DFT results

HSE06@PBE predicts that alpha-silver aluminium oxide (112̄0) (8.6-Å-thick slab) has a calculated minimum direct band gap of 2.795 eV. HSE06@PBE gives a sheet of BiSbSeTe2 (space group R3m) (3 layers) a calculated minimum direct band gap of 0.503 eV. As measured, CuAlS2 (I-42d) has a band gap of 3.5 eV (chalcopyrite, direct). HSEsol predicts that chalcopyrite copper aluminium disulphide has a calculated minimum direct band gap of 2.919 eV. Experiment gives MgO (Fm-3m) a band gap of 8.0 eV (rock-salt, approximate value). HSE06 hybrid DFT gives magnesium monoxide a calculated minimum direct band gap of 6.430 eV. When bulk BiGeSbTe4 (trigonal, R-3m) is measured, the band gap is 0.2 eV. DFT-LDA predicts that a two-dimensional crystal of rhombohedral BiGeSbTe₄ (space group R3m) (1-layer) has a calculated minimum direct band gap of 0.612 eV. HSE06@PBE gives a (10-10) film of GaN (about 14 Å thick, with Al for the outermost Ga) a calculated minimum direct band gap of 3.098 eV. HSE06 hybrid DFT predicts that trigonal GeSi (space group P3̄m1) has a calculated minimum direct band gap of 0.677 eV. HSE06@PBE predicts that a sheet of Sb4Se5S (space group Pmn21) (1 layer) has a calculated minimum direct band gap of 1.457 eV. In the lab, bulk HfO2 (phase not stated) shows a smallest direct gap of 5.9 eV. optB88-vdW gives orthorhombic hafnium(IV) oxide (010) (space group P2₁2₁2) (5.1-Å-thick slab) a calculated minimum direct band gap of 3.256 eV. HSE06@PBE predicts that tetragonal bismuth oxyselenide (space group I4/mmm) has a calculated minimum direct band gap of 2.236 eV. In experiments on bulk AgGaS2 (I-42d), the band gap is 2.7 eV (77 K, photoluminescence excitation). HSE06@PBE predicts that the (110) surface of chalcopyrite AgGaS2 (space group I-42d) (5.9 Å film) has a calculated minimum direct band gap of 2.694 eV. DFT-LDA predicts that ilmenite-type zinc metagermanate has a calculated minimum direct band gap of 2.459 eV. DFT (PBE) predicts that B3P2Sb (space group P3m1) has a calculated minimum direct band gap of 1.473 eV. vdW-DF-C09 gives a two-dimensional crystal of monoclinic BiSb₂ScSe₃Te₃ (space group Pm) (2-layer stack) a calculated minimum direct band gap of 0.575 eV. DFT (PBE) predicts that Al2SbP (space group R3m) has a calculated minimum direct band gap of 0.515 eV. DFT (PBE) gives cubic GePb (110) (space group F4̄3m) (4.6-Å-thick slab) a calculated minimum direct band gap of 0.786 eV. DFT-LDA predicts that monoclinic Ge₃Se₂SnTe₂ (010) (space group Cm) (10.3-Å-thick slab) has a calculated minimum direct band gap of 0.647 eV. DFT-LDA gives monoclinic AgHfRbTe₃ (010) (space group P2₁/m) (8.3-Å-thick slab) a calculated minimum direct band gap of 1.216 eV. rev-vdW-DF2 predicts that trigonal SeTeW (space group P3̄m1) has a calculated minimum direct band gap of 1.297 eV. When Sb2S3 (Pnma) is measured, the smallest direct gap is 1.72 eV (single crystal, direct, optical absorption). LDA (VWN) predicts that rhombohedral diantimony trisulfide (space group R3̄m) (remark: doubtful: the gap is so narrow that the bands may be crossed or inverted) has a calculated minimum direct band gap of 0.120 eV. Experiment gives bulk SnSe2 (CdI2 type (C6), P-3m1) a smallest direct gap of 1.62 eV (direct transition, optical absorption). HSE03 predicts that a sheet of 1T-SnSe2 (space group P-3m1) (4 layers) has a calculated minimum direct band gap of 1.345 eV. optB88-vdW gives the (10-10) surface of Ga3AlIn2N6 (space group P31m) (9.9 Å film) a calculated minimum direct band gap of 1.288 eV. Experimentally, bulk AlSb (F-43m) has a smallest direct gap of 2.3 eV. HSE06@PBE gives wurtzite aluminium antimonide (112̄0) (space group P6₃mc) (10.9-Å-thick slab) a calculated minimum direct band gap of 1.981 eV. HSE06@PBE gives monoclinic Al₄GeO₈ (001) (space group C2/m) (7.6-Å-thick slab) a calculated minimum direct band gap of 3.700 eV.